* Pb₂ThS₄ (I4̄2d, #122), wavelength: 193: HSE real part of the complex refractive index at 193 nm from HSE06 bands 1.67, HSE06 birefringence at 193 nm 0.101
* AuGaO₂ (P6₃/mmc, #194): r2SCAN+rVV10 shear modulus G 60 GPa, elastic modulus 163 GPa
* Y₂Au₆In (I4/mmm, #139): r²SCAN current spin polarization P (majority minus minority) 0.00 %, smallest principal value of the plasma frequency tensor 3.54 eV, largest plasma energy ħω_p along any direction 5.79 eV, ρλ product 15.8 10⁻¹⁶ Ω m², minimum ρλ over the transport axes 13.1 10⁻¹⁶ Ω m², ρ × λ (worst-case axis) 27.6 10⁻¹⁶ Ω m²
* Pd₂B₂O₅(100) slab (Pmma, #51): r²SCAN γ_surf 0.1 J m-2
* YOF (P4/n): HSE calculated bandgap 6.7 eV; vs experiment: YOF (R-3m): band gap = 7.2 eV (powder)
* GeSi2 (I41/amd): r2SCAN+rVV10 calculated minimum direct band gap 0.62 eV
* In3GeO6 (Cmc21): r²SCAN intraband plasma energy at the r2SCAN level 3.09 eV, 300 K resistivity of 8-nm-wide square nanowires calculated with the r²SCAN functional 59.8 uOhm cm, electrical resistivity due to phonon scattering at 77 K, calculated with Ziman's formula and the r2SCAN functional 2.84 uOhm cm, Drude relaxation time at 300 K (r2SCAN) 16.3 fs, temperature coefficient of the phonon-limited resistivity at 300 K in r2SCAN 0.440 % per K, resistivity anisotropy ρ_max/ρ_min (r2SCAN) 1.58
* AlSbTe (Pnma): rev-vdW-DF2 volume per atom 31 A^3/atom
* Ag2SiO3 (P21/c), temperature: 300: Boltzmann equation in r2SCAN direction-averaged lattice contribution to the thermal conductivity at 300 K from Boltzmann transport theory at the r2SCAN level 1.00 W m-1 K-1, lowest directional κL at 300 K (r2SCAN, phonon BTE) 0.70 W m-1 K-1, ratio of maximum to minimum directional lattice thermal conductivity at 300 K from the Boltzmann transport equation with the r2SCAN functional 1.76, mean fractional phonon linewidth ⟨Γ/ω⟩ at T = 300 K from r²SCAN 5.1 %, relative coherence contribution to the lattice thermal conductivity at 300 K (r2SCAN) 53 %
* TiBO3 (C2/c): r2SCAN+U volume per atom 9 A^3/atom; vs experiment: TiBO3 (R-3c): volume = 9.42 Å³/atom (diffraction)
* Ta₃CrFe₄Sb₄ (P4̄3m, #215): r²SCAN crystallographic density Dx 10.52 g/cm3, E_coh 4.76 eV atom⁻¹, N(EF) 0.225 per eV per atom
* Ag2MgTe2 (P-3m1): DD-r2SCANH with spin-orbit coupling calculated bandgap 1.4 eV
* TiGeTe(001) slab (P4/nmm, #129): r2SCAN+rVV10 γ_surf 0.2 J m-2
* V₈O (P4₂/mnm, #136): r²SCAN bulk modulus 211 GPa
* Dy6ReO12 (P21/c): GGA-PBEsol (remark: 4f moments left out; the magnetic order is undecided) maximum magnetic moment on an individual atom 0.37 μB, saturation magnetization 0.05 T, energy gain of the FM state over the most stable alternative spin configuration 0.0 meV per magnetic atom
* Y₃Al₃Cr₂O₁₂ (Ia3̄d, #230): r2SCAN+U calculated bandgap 3.5 eV
* ScHfN₂ (I4₁/amd, #141): the Boltzmann equation for a metal (on r2SCAN's electron-phonon coupling, with PBEsol's spin-orbit correction) electronic mean free path ℓ at T = 300 K from r²SCAN, with any spin–orbit coupling correction included 9.6 nm, ρph(300 K) 11.32 uOhm cm, electrical resistivity of a square nanowire 8 nm wide at 300 K (r2SCAN, with any SOC correction) 19.9 uOhm cm, Drude relaxation time at 300 K (r2SCAN, with any spin-orbit correction) 9.5 fs, resistivity along the most resistive direction divided by that along the least resistive (r²SCAN, any spin-orbit correction included) 1.19, phonon-limited resistivity at 300 K along the most conductive direction (r2SCAN, with any spin-orbit correction) 10.72 uOhm cm
* LiTl2MoF6 (Fm-3m), wavelength: 193: HSE real part of the complex refractive index at 193 nm from HSE06 bands 2.25, HSE06 birefringence at 193 nm 0.000
* lutetium nickel borocarbide (LuNi₂B₂C) (I4/mmm, #139): r²SCAN α²F-weighted log-average phonon energy from r2SCAN 22.8 meV, London magnetic penetration depth of the defect-free crystal from r2SCAN 60 nm, coherence length ξ of the defect-free superconductor calculated with the r2SCAN functional 12 nm, Fermi-surface variation of the superconducting energy gap Δ calculated with r2SCAN 83 %, λ⟨ω²⟩ (r2SCAN) 1617 meV², depairing critical current density in the clean limit 235 MA/cm²
* HfTa9Nb2C6 (P31m): r²SCAN volume per atom 14 A^3/atom
* Ge₃Te₂Se₆ (Cccm, #66): r2SCAN+rVV10, for the best-conducting or the mean polarisation photon energy at which the interband ε2 reaches 1 for the best-conducting or the mean polarization 0.49 eV, lowest plasmon energy for the electric field along the most conductive direction or averaged over directions 1.75 eV
* ZnBeSe₂ (P4̄m2, #115), temperature: 300, grain: 20: r²SCAN κL along c at 300 K (r2SCAN-BTE) 18.19 W m-1 K-1
* Cr₅C₄N(051) slab (Amm2, #38), spin-restricted: GGA-PBEsol γ_surf 3.8 J m-2
* Ti6C5 (C2/m), (131) surface: r²SCAN electron work function 4.0 eV